| Formula | Symmetry | System | Method | Remark | Result | expt. |
|---|---|---|---|---|---|---|
| Zn2MgO3 | No. 156 | biaxial ε∥ = -1.5%, (10-10) plane | GGA-PBEsol | - | c 15.29 Å; crystal density 4.803 g/cm³; average nearest-neighbor distance ⟨dNN⟩ 1.964 Å; shortest O–neighbor distance in the first coordination shell 1.952 Å; largest O–ligand distance in the first coordination shell 1.984 Å; out-of-plane strain normal to (10-10) 1.663 % | - |
| MoTiLi2O6 | No. 146 | biaxial ε∥ = +3%, (11-20) plane | GGA-PBE | - | c 14.18 Å; crystal density 3.893 g/cm³; average nearest-neighbor distance ⟨dNN⟩ 1.860 Å; shortest Mo–neighbor distance in the first coordination shell 1.788 Å; largest Mo–ligand distance in the first coordination shell 1.813 Å; out-of-plane strain normal to (11-20) -1.617 % | - |
| ilmenite-type ZnTiO3 | R-3 | +1.2% biaxial strain in the (11-20) plane | GGA-PBEsol | - | c 13.99 Å; crystal density 5.162 g/cm³; average nearest-neighbor distance ⟨dNN⟩ 1.899 Å; shortest Ti–neighbor distance in the first coordination shell 1.863 Å; largest Ti–ligand distance in the first coordination shell 2.093 Å; out-of-plane strain normal to (11-20) -1.024 % | unstrained ZnTiO3 (R-3): density = 5.16 g/cm³; unstrained ZnTiO3 (ilmenite, R-3): a = 5.08, c = 13.933 Å |
| TaGe2 | P6222 | -4.5% biaxial strain in the (10-10) plane | r²SCAN | - | c 6.439 Å; crystal density 11.99 g/cm³; average nearest-neighbor distance ⟨dNN⟩ 2.559 Å; shortest Ta–neighbor distance in the first coordination shell 2.573 Å; largest Ta–ligand distance in the first coordination shell 3.007 Å; out-of-plane strain normal to (10-10) 2.932 % | unstrained TaGe2 (CrSi2 type, P6222): density = 11.392 g/cm³ (X-ray density); unstrained TaGe2 (hexagonal, P6222): a = 4.95, c = 6.74 Å |
| Li4NH | No. 88 | biaxial ε∥ = -2%, (100) plane | GGA-PBEsol | - | c 9.616 Å; crystal density 1.274 g/cm³; average nearest-neighbor distance ⟨dNN⟩ 1.938 Å; shortest Li–neighbor distance in the first coordination shell 1.906 Å; largest Li–ligand distance in the first coordination shell 2.181 Å | unstrained Li4NH (I41/a): a = 4.877, c = 9.877 Å (293 K, diffraction) |
| Cu3Mn2 | No. 139 | uniaxial strain ε = -0.5% along [100] | GGA-PBEsol | - | c 13.66 Å; crystal density 8.128 g/cm³; average nearest-neighbor distance ⟨dNN⟩ 2.511 Å; shortest Mn–neighbor distance in the first coordination shell 2.516 Å; largest Mn–ligand distance in the first coordination shell 3.014 Å; mean strain normal to the load axis 0.251 % | - |
| ScYN2 | No. 123 | uniaxial strain ε = -4.5% along [100] | GGA-PBEsol | - | c 4.710 Å; crystal density 5.378 g/cm³; average nearest-neighbor distance ⟨dNN⟩ 2.305 Å; shortest N–neighbor distance in the first coordination shell 2.305 Å; largest N–ligand distance in the first coordination shell 2.355 Å; mean strain normal to the load axis 0.939 % | - |
| MoNbV2O8 | No. 65 | biaxial ε∥ = +2%, (100) plane | GGA-PBE | doubtful | c 5.936 Å; shortest O–neighbor distance in the first coordination shell 1.963 Å; largest O–ligand distance in the first coordination shell 2.050 Å | - |